First-principles data

At the MS0 level, ZrAgAl intermetallic in No. 194 shows a density of states within about 0.2 eV of the Fermi energy of 0.857 states/eV per atom.
According to PBEsol, neutral O at an interstitial site in YCuF6 (yttrium copper fluoride) in No. 148 (32-site supercell) has a net μ_spin per cell of 8 μB and a highest spin magnetic moment among all atomic sites of 1.156 μB.
According to BEEF-vdW, the (100) surface of RbNa2TaSe4 in I-42m (3.8 Å film) has an E_vac − E_VBM of 5.60 eV.
According to r2SCAN+D3(BJ), the (110) surface of Sc5S2 in C2/c (11.0 Å film) (remark: doubtful: it includes the strain energy of another functional's geometry) has a surface energy of 1.60 J/m^2.
At the r²SCAN level, Lu6In2O in Fm-3m shows a cell volume per atom of 23.2 A^3/atom.
Experiment gives undoped Sr2Cu2ZnO2S2 (I4/mmm) a band gap of 2.5 eV. According to HSE06, Cl on the S site in Sr2Cu2ZnO2S2 in No. 139 (10% Cl-doped) has a computed largest spacing between adjacent energy levels near the Fermi level of 2.112 eV and a computed HOMO-LUMO gap of 0.000 eV.
At the HSE06+D3 level, Zr3SSe5 in No. 157 shows a computed smallest valence-to-conduction band gap at the same k-point of 1.944 eV.
According to r2SCAN+SOC, the (100) surface plane of SrAg3Ga2 intermetallic in No. 12 (thickness t = 14.8 Å) (remark: doubtful: it includes the strain energy of another functional's geometry) has a surface energy of 0.80 J/m^2.
At the HSE06 level, P on the Zn site in wurtzite ZnO in No. 186 (substitution level 1/24) (remark: doubtful: it includes the strain energy of another functional's geometry) shows a substitution energy E_sub of 2.76 eV.
At the PBEsol level, a neutral missing Ni atom in Ta2Pd9Ni intermetallic in No. 123 (48-site supercell) (remark: doubtful) shows a net μ_spin per cell of 2.163 μB.
According to HSE06, a Ni3GeSi(11-20) slab in No. 187 (thickness t = 7.6 Å) has a density of states within about 0.2 eV of the Fermi energy of 0.333 states/eV per atom.
According to HSE06, Si on the Al site in purple plague (AuAl2) in No. 225 (substitution level 1/16) (remark: doubtful: it includes the strain energy of another functional's geometry) has a substitution energy E_sub of 0.93 eV.